DFT results

We ran HSE06 on Ge₃Hf₃N₈ [P6̄, hexagonal] and found that its calculated direct band gap is 2.874 eV.
When unstrained Na2PdC2 (P-3m1) is measured, the highest zone-centre phonon is 1862 cm⁻¹ (powder, Raman). We ran PBEsol on Na₂PdC₂ [P3̄m1, trigonal] (-1.2% (0001) biaxial strain) (remark: without LO-TO splitting) and found that its highest Γ-point phonon frequency is 1847 cm⁻¹.
We ran PBE+U on Lu₃CrPbO₈ [Cmcm, orthorhombic] and found that its lattice parameter along the a axis is 5.534 angstrom, its b-axis length is 17.80 angstrom and its cell parameter along the c axis is 7.235 angstrom.
When AlSc₂Ga₃N₆ [P3m1, trigonal] (uniaxial strain ∥ [0001]: +2%) is calculated with PBE, the m_e* is 0.42 m₀.
We ran LDA on BiSc₂InN₄ [P4/mmm, tetragonal] (+2% (001) biaxial strain) and found that its DOS within ~0.2 eV of E_F is 0.125 states/eV per atom.
When ordered Ni₃Ga₀.₅Al₀.₅ [P4/mmm, tetragonal] (+2% (001) biaxial strain) is calculated with PBEsol, the total magnetic moment per atom is 0.2 Bohr magnetons per atom.
When a free-standing 2D crystal of ordered W₀.₅Mo₀.₅S₂ (uniaxially strained in-plane by +0.5%, normal to a shortest lattice vector) is calculated with PBEsol, the strain energy per atom is 0.268 meV/atom and the σ_2D (uniaxial, tensile positive) is 0.682 N/m.
When Al₃Se₂S [Cm, monoclinic] is calculated with PET-OMAD-S+D3(BJ) (machine-learned potential), the minimum optical phonon frequency ω_min at the Γ point (imaginary modes negative) is 53.23 cm⁻¹.
Experiment gives Sb (Pm-3m) a volume of 31.55 Å³/atom (diffraction). We ran MACE-MPA-0 (machine-learned potential) on simple cubic Sb and found that its mean atomic volume is 30 Å³ per atom.
When BiSeI [Pnma, orthorhombic] (lattice fixed to that of BiSI) is calculated with LDA (remark: doubtful), the hole eff. mass (directional harmonic avg.) is 0.527 m₀.
Measurements on YSb (Fm-3m) find a bulk modulus of 66 GPa (NaCl type). When rock-salt YSb [Fm-3m] is calculated with r²SCAN+SOC, the bulk elastic modulus is 64 GPa.
We ran PBEsol on tetragonal Sr₂MgWO₆ (-1% (001) biaxial strain) and found that its mean atomic volume is 12 Å³ per atom.
When Fe₂Ni [C2/m, monoclinic] (-1% (001) biaxial strain) is calculated with MEAM (force field), the mean atomic volume is 12 Å³ per atom.
Experimentally, AlP (F-43m) has a smallest direct gap of 3.62 eV (zincblende, 300 K, excitonic gap, photoluminescence). When zinc-blende AlP is calculated with LDA, the calculated direct band gap is 3.220 eV.
We ran PBE on B27 TiSi (+3% (001) biaxial strain) and found that its DOS within ~0.2 eV of E_F is 0.311 states/eV per atom.
We ran r2SCAN on Al2NP [P3m1] (at 20 GPa) (remark: without LO-TO splitting) and found that its highest Γ-point phonon frequency is 836 cm⁻¹.
We ran LDA on Ta₃VO₁₀ [Pm, monoclinic] (+1.2% (001) biaxial strain) and found that its calculated E_g is 1.5 eV.
We ran MACE-MPA-0 (machine-learned potential) on CoPdGe [P3m1, trigonal] and found that its bulk elastic modulus is 131 GPa.
We ran PET-OMAD-S (machine-learned potential) on ZnSnAsSb [R3m] (+1% uniaxial strain along [1-100]) and found that its mean atomic volume is 28 Å³ per atom.
When LaRu₃Si₂ [P6/mmm, hexagonal] is calculated with MACE-MPA-0 (machine-learned potential) (remark: without LO-TO splitting), the highest Γ-point phonon frequency is 377 cm⁻¹.
We ran SevenNet-l3i5 (machine-learned potential) on BaTiGe [P4/nmm] (+0.8% biaxial strain in the (001) plane) and found that its strain energy per atom is 0.568 meV/atom and its avg. in-plane stress (+ = tension) is 0.358 GPa.
When tetragonal SrZrO₃ (uniaxial strain ∥ [110]: -1%) is calculated with PBE, the strain energy per atom is 1.036 meV/atom and the longitudinal stress in uniaxial tension (+) or compression (−) is -2.363 GPa.
We ran PBE on Cd4Al6O12S [I-43m] (-3% uniaxial strain along [111], other dimensions held) (remark: doubtful) and found that its hole eff. mass (directional harmonic avg.) is 4.641 m₀.
When K₂ZrWCl₆ [P3̄m1, trigonal] is calculated with MACE-MPA-0 (machine-learned potential) (remark: doubtful: it relaxed to a cell whose proportions differ from the given one's by over 8%), the mean atomic volume is 25 Å³ per atom.
When CaMg₂Bi₂ [P3̄m1, trigonal] is calculated with r²SCAN0, the calculated direct band gap is 2.087 eV.
We ran WC on MnNi₂Zn [Pmmm, orthorhombic] (+1.5% shear, axes [010] and [100]) and found that its total magnetic moment per atom is 1.1 Bohr magnetons per atom.
When unstrained SnO2 (P42/mnm) is measured, the volume is 11.92 Å³/atom (diffraction). When rutile SnO₂ [P4₂/mnm, tetragonal] (uniaxial strain ∥ [100]: -1.5%) is calculated with r2SCAN, the mean atomic volume is 12 Å³ per atom.
In experiments on MgO (phase not stated), the static permittivity is 9.65 (298 K, 10 kHz to 1 MHz). We ran PBEsol on h-MgO [P6₃/mmc, hexagonal] and found that its static dielectric constant ε_0 is 7.
We ran revPBE on a free-standing 2D crystal of CuGeO₂ (lattice fixed to that of CuSnO₂) (remark: doubtful) and found that its DOS within ~0.2 eV of E_F is 0.248 states/eV per atom.
When CaF2-type PtIn₂ is calculated with PET-OMat-S (machine-learned potential) (remark: without LO-TO splitting), the highest Γ-point phonon frequency is 127 cm⁻¹.
We ran LDA on PbSnSSe [Pmm2, orthorhombic] (remark: doubtful; without LO-TO splitting) and found that its highest Γ-point phonon frequency is 108 cm⁻¹.
When Cu₂ScGaO₄ [P3̄m1, trigonal] is calculated with MACE-MPA-0 (machine-learned potential) (remark: without LO-TO splitting), the highest Γ-point phonon frequency is 680 cm⁻¹.